Computed values

1. Zr₂GeSi₃N₈ (Pm): LDA (remark: doubtful) electron band mass 1.55 mₑ
2. MoReS₄ (Pmma), atomically thin sheet, 2 monolayers: PBE+D3(BJ) average nearest-neighbor distance 2.387 Å, z_max − z_min of the atomic positions 9.351 Å, avg. interlayer spacing 6.049 Å
3. In4AlGa3P4As4 (P1): PET-OMat-S (machine-learned potential) bulk modulus K 60 GPa
4. MgSc₂Al (Fm-3m), (110) facet, 7.3 Å thick: PBEsol E_vac − EF 4.0 eV
5. BaFe2PbO6 (P4/mmm): r2SCAN mean density of states in a window of roughly ±0.4 eV centred on EF 0.199 states/eV per atom, spin polarization near EF 20.84 %, highest spin moment of any atom 3.373 μB
6. ordered Sc₀.₈Ga₀.₂N (R-3m): LDA calculated maximum bandgap in the neighbourhood of the Fermi energy 0.248 eV, calculated energy separation between the highest filled and lowest empty states 0.248 eV
7. Mg₂Zn₄S₃Te₃ (Cm): PBEsol (remark: doubtful) static dielectric constant κ 10
8. In₂AlAs₃ (Cc), (010) facet, 19.2 Å thick: PBE electron affinity (EA) 4.3 eV
9. ScBiSb₂Te₆ (Cm), atomically thin sheet, number of layers: 1: rVV10 energy of cleavage 0.4 J/m2
10. corundum-type Ga₂O₃, (0001) facet, 6.7 Å thick: GLLB-SC calculated minimum direct band gap 5.805 eV [measured: bulk Ga2O3 (α (corundum), R-3c): smallest direct gap = 5.3 eV]
11. AlIn₂GaAs₄ (P-42m): B3LYP calculated band gap 1.5 eV
12. wurtzite AlN (P63mc), (10-10) surface, 8.1 Å film: PBE γ_surf 2.1 J/m2
13. ordered InSe₀.₅S₀.₅ (P3m1), atomically thin sheet, 3 monolayers: PBE+D3(BJ) electron band mass 0.17 mₑ
14. Sc₂AlCu (P4/mmm): r2SCAN mean density of states in a window of roughly ±0.4 eV centred on EF 0.704 states/eV per atom, alloy formation enthalpy from the Pm-3m parent compounds ScCu and ScAl 26.77 meV atom⁻¹
15. ordered PtS₀.₅Te₀.₅, V_S[0] in a sheet, 36-atom simulation cell: WC (remark: doubtful) E_vac − EF 4.5 eV
16. LaTaO₄ (P2/c): MACE-MPA-0 (machine-learned potential) mean atomic volume 14 Å3/atom [measured: LaTaO4 (Cmc21): volume = 13.61 Å³/atom (diffraction)]
17. Te2GeO6 (P21/c), P substituting for O (site 2 of 3), 1 in 24: r2SCAN (remark: doubtful: it includes the strain energy of another functional's geometry) substitution energy 4.9 eV
18. SrCaPBr (P4/mmm), (110) facet, 6.1 Å thick: PBE calculated band gap 1.1 eV
19. ordered WSe₁.₂₅Te₀.₇₅ (P3m1), Se_W[0] (site 4 of 4), 36-site supercell, all Δμ = 0 relative to the elemental phases: PET-OMAD-S+D3(BJ) (machine-learned potential) formation energy E_f 3.3 eV
20. Mo₃CrCN₃ (P3m1): LDA mean density of states in a window of roughly ±0.4 eV centred on EF 0.483 states/eV per atom
21. ordered Hf₀.₅Zr₀.₅Fe₂ (P-6m2): PBEsol unit cell dimension a 4.877 Å, cell parameter along the c axis 7.953 Å, density 9.995 g/cc, average nearest-neighbor distance 2.570 Å, average bond length from Hf to its 16 closest atoms 2.889 Å
22. ordered Ge₁.₅Si₁.₅N₄ (R3), Ga_Si, substituted fraction x = 1/6: PBE+D3(BJ) (remark: doubtful: it includes the strain energy of another functional's geometry) substitution energy 2.8 eV
23. Cd₂SiO₄ (Pbam), (010) facet, 14.6 Å thick: LDA calculated minimum direct band gap 0.759 eV
24. Ba2YCu3O8 (P4/mmm), Cs substituting for Ba, 1 in 4: r2SCAN (remark: doubtful: it includes the strain energy of another functional's geometry) substitution energy 5.9 eV
25. ScNi₂Si₂ (I4/mmm), (100) facet, 3.8 Å thick: PBE E_vac − EF 4.5 eV
26. Pt₃SSe₅ (R3), atomically thin sheet, 2 monolayers: PBE+D3(BJ) energy of cleavage 0.7 J/m2
27. HfSiO₄ (F-43m), (110) facet, 11.7 Å thick: PBE electron affinity (EA) 4.7 eV
28. BiSb₃S₃Te₃ (Cm), Sᵢ[0], 30-site supercell, all Δμ = 0 relative to the elemental phases: r2SCAN+rVV10 (remark: doubtful: it includes the strain energy of another functional's geometry) formation energy E_f 1.0 eV
29. WNbTe₄, V_Nb[0] in a sheet, 36-atom simulation cell: r2SCAN z_max − z_min of the atomic positions 3.833 Å, average outward breathing displacement of the defect's nearest neighbours -0.259 Å, maximum atomic displacement in the host lattice 0.445 Å
30. LiO₄I (I4₁/a), atomically thin sheet, 3 monolayers: PBEsol+D3 electron band mass 0.73 mₑ
31. RuCuAl₄ (P4/mmm): LDA (remark: doubtful: it includes the strain energy of another functional's geometry) E_f -0.3 eV atom⁻¹
32. Cu₂CdSnS₄ (Fmm2): PBEsol unit cell dimension a 7.834 Å, cell length b 7.837 Å, cell parameter along the c axis 10.82 Å, density 4.865 g/cc, average nearest-neighbor distance 2.335 Å, average bond length from S to its 4 closest atoms 2.385 Å [measured: Cu2CdSnS4 (tetragonal, I-42m): density = 4.77 g/cm³ (X-ray density)]